compound  symmetry  case  theory  remark  result  measured
Ca2LaYGa4SiGe3  Cm, no. 8  -  r²SCAN  -  mean distance from Si to its 3 nearest neighbours 2.441 Å; mean distance from Ge to its 3 nearest neighbours 2.493 Å  -
Li4Ca3Si2N6  C2/m  neutral Li vacancy, 30-atom cell  DD-RSH-CAM  -  calculated widest gap near the Fermi level 4.116 eV; calculated gap between filled and empty levels 0.000 eV  -
Y3Ag2Si4  C2/m  (010) surface, 6.3 Å film  HSE  doubtful: it includes the strain energy of another functional's geometry  surface energy 1.28 J/m²  -
PdSe  P42/mmc, no. 131  -  PBEsol+DMFT  -  largest lasting moment of a d shell in the paramagnet 0.000 μB; largest instantaneous moment of a d shell 0.814 μB  -
Li2TeI6  -  Sb incorporated on the Te sublattice (Sb_Te) in a sheet, substitution level 1/7  MACE-MPA-0+D3(BJ) (machine-learned potential)  -  substitution energy -0.68 eV  -
NiFe2Se4  -  slab cut parallel to the (001) plane, ≈10-Å-thick layer  GGA-PBEsol  -  density of states within about 0.2 eV of the Fermi level 0.921 states/eV per atom; spin polarisation near the Fermi level -20.18 %; largest spin moment on one atom 2.088 μB  -
NaNbS6  Cc, no. 9  Cl incorporated on the S sublattice (Cl_S) (site 1 of 6), substitution level 1/24  r2SCAN+D3(BJ)-ATM  -  calculated gap between filled and empty levels 0.626 eV  -
CaIrO3  Pnma  (001) surface, 10.5 Å film  HISS  doubtful: it includes the strain energy of another functional's geometry  surface energy 1.79 J/m²  -
Ni6InSn  P4/mmm  -  r²SCAN  -  density of states within about 0.4 eV of the Fermi level 0.722 states/eV per atom; spin polarisation near the Fermi level -39.94 %; largest spin moment on one atom 0.283 μB  -
Sc2CdSnO6  R3, no. 146  -  HSE  -  calculated widest gap near the Fermi level 4.314 eV; calculated gap between filled and empty levels 4.314 eV  -
Ti2Pd2AlSb  I-42d, no. 122  (110) face, t_film = 4.3 Å  GGA-PBEsol  -  calculated band gap 0.00 eV  -
BaCuGa2  Cmcm, no. 63  (001) face, t_film = 14.2 Å  HSE  -  calculated band gap 0.00 eV  -
PdAuAgIn  I-4m2, no. 119  (100) face, t_film = 6.2 Å  HSE  -  calculated band gap 0.00 eV  -
SnGe3Si  P1, no. 1  neutral vacant Ge site (Va_Ge) (next to 4 Sn), 30-atom supercell  GGA-PBEsol  -  mean outward shift of the defect site's first shell of neighbours -0.482 Å; largest shift of a host atom 0.532 Å  -
RbIO3  Pmn21, no. 31  -  HSE  -  lattice constant a 6.463 Å; lattice constant b 4.562 Å; lattice constant c 6.515 Å  -
AgCu2Al2  P4/mbm, no. 127  (100) face, t_film = 10.7 Å  HISS  doubtful  work function 4.49 eV  -
In2Al3As2Sb3  Cm, no. 8  Se incorporated on the As sublattice (Se_As) (next to 1 Al and 3 In), substitution level 1/6  r²SCAN  -  calculated widest gap near the Fermi level 0.414 eV; calculated gap between filled and empty levels 0.000 eV  -
Cu2SiS3  Fdd2, no. 43  (010) face, t_film = 5.5 Å  r2SCAN+D3(BJ)-ATM  doubtful: the result may owe much to the strain of another method's geometry  calculated smallest direct gap 0.894 eV  bulk Cu2SiS3 (Cc): band gap = 2.56 eV (powder)
PtSiS  Pca21, no. 29  -  PET-OMAD-S (machine-learned potential)  -  bulk modulus 154 GPa  -
Pb3SnS4  R-3m, no. 166  neutral Sn on the Pb site (Sn_Pb) (site 1 of 2), 32-atom supercell  HISS  -  calculated widest gap near the Fermi level 0.591 eV; calculated gap between filled and empty levels 0.591 eV  -
ZrTi6Ge4  R-3m, no. 166  (0001) face, t_film = 21.1 Å  r²SCAN  -  surface energy 1.83 J/m²  -
La3Cu2Sn2  Immm  -  MACE-MPA-0 (machine-learned potential)  -  bulk modulus 48 GPa  -
La3Sn4Bi  I4/mcm  Mg substituting for Sn, 1 in 16  optPBE-vdW  doubtful: it includes the strain energy of another functional's geometry  substitution energy 0.28 eV  -
InGa2N2As  P3m1, no. 156  neutral As on the In site (As_In) (site 1 of 2), 48-atom supercell  GGA-PBEsol  -  calculated gap between filled and empty levels 0.000 eV  -
B1 InN  -  Bi incorporated on the In sublattice (Bi_In), substitution level 1/16  AM05  -  substitution energy 1.31 eV  -
Mg3Ir2Ag  P4/mmm, no. 123  (110) face, t_film = 6.7 Å  optB88-vdW  -  work function 4.66 eV  -
TiTaMnIr  -  (110) film, about 9 Å thick, with Pt for the outermost Ir  r²SCAN  -  density of states within about 0.2 eV of the Fermi level 0.532 states/eV per atom  -
HfNiGe  F-43m, no. 216  neutral vacant Ni site (Va_Ni), 24-atom supercell, referenced to the pure elements  DFT-LDA  doubtful: it includes the strain energy of another functional's geometry  defect formation energy 2.17 eV  -
La2Bi2O4IBr3  I4mm  -  rev-vdW-DF2  -  onset of strong absorption (10 per μm) 3.396 eV; reflectance at 589 nm 21.73 %; refractive index at 589 nm 2.747; extinction coefficient at 589 nm 0.004; refractive index at 193 nm 1.748; extinction coefficient at 193 nm 1.653  -
stannite Cu2CdGeSe4  -  Au incorporated on the Cu sublattice (Au_Cu), 12.5% Au-doped  DFT-LDA  -  calculated widest gap near the Fermi level 0.353 eV; calculated gap between filled and empty levels 0.000 eV  undoped Cu2CdGeSe4 (I-42m): band gap = 1.29 eV (300 K)
La2Cu3MnGe4  C222, no. 21  In incorporated on the Ge sublattice (In_Ge) (site 1 of 3), substitution level 1/12  GGA-PBEsol  -  substitution energy 0.59 eV  -
SnGe4Si  P1  neutral Sn-on-Ge antisite (site 3 of 8), 24-atom cell  SCAN  -  density of states within about 0.4 eV of the Fermi level 0.040 states/eV per atom  -